Simulation summary

With MS0, we obtain for B2 RhAl (Pm-3m) a D(E) averaged from about 0.4 eV below to about 0.4 eV above EF of 0.279 states/eV per atom. Calculations on Ca replacing Ru in CsCl-type ruthenium monosilicide (Pm-3m) (1 out of 16) with r2SCAN yield an a of 2.947 angstrom, a ⟨dNN⟩ (dopant site, 8-fold coordination) of 2.690 angstrom and an atomic volume change ΔΩ/Ω0 of 3.411 %. With HSE12s, we obtain for the (11-20) surface of hexagonal Pt2 Si1 Sr1 (P6222) (d_slab = 7.2 Å) (remark: doubtful: it includes the strain energy of another functional's geometry) a surface energy σ of 1.39 J/m2. Calculations on a neutral Cd-on-Ga antisite in CuCd2GaS4 (Cm) (32-atom cell) with r2SCAN yield an average displacement of first-nearest-neighbor atoms away from the defect site of 0.181 angstrom and a maximum host-atom displacement Δr_max of 0.226 angstrom. Calculations on orthorhombic potassium manganese fluoride (Pnma) with optB88-vdW (remark: not the ground state) yield a maximum local spin moment of 4.591 Bohr magnetons. When KMnF3 (Pnma) is measured, the ordered moment is 4.8 μB (for Mn, 10 K, neutron powder diffraction). With HSE06, we obtain for the (110) surface of tetragonal Au3 Bi1 Mg2 (P4/mmm) (d_slab = 7.1 Å) (remark: doubtful: it includes the strain energy of another functional's geometry) a surface energy σ of 0.65 J/m2. Calculations on the (11-20) surface of rhombohedral Dy1 Na1 Se2 (R-3m) (d_slab = 4.1 Å) with SCAN+rVV10 yield a valence band maximum below the vacuum level of 5.66 eV. With PET-OMat-S (machine-learned potential), we obtain for the (11-20) surface of rhombohedral Cu5 Ni1 Pt2 (R3m) (d_slab = 6.6 Å) a surface energy σ of 1.84 J/m2. Calculations on the (010) surface of monoclinic Ag3O4 (silver(II,III) oxide) (P21/c) (d_slab = 9.2 Å) with PBEsol yield a D(E) averaged from about 0.2 eV below to about 0.2 eV above EF of 0.594 states/eV per atom. With HSE06+D3(BJ), we obtain for a sheet of NbSn3S8 (P2/m) (2 layers) a work function φ of 5.80 eV. Calculations on neutral P on the Sb site in rhombohedral Al7 P4 Sb3 (R3) (relative to the pure elements, supercell of 42 atoms) with LAK (remark: doubtful: it includes the strain energy of another functional's geometry) yield a formation enthalpy of -1.13 eV. With LDA, we obtain for Pt substituting for Rh (11-fold site) in ScRh6P4 (P-6) (1 in 18) (remark: doubtful: it includes the strain energy of another functional's geometry) a substitution energy E_sub of 0.61 eV.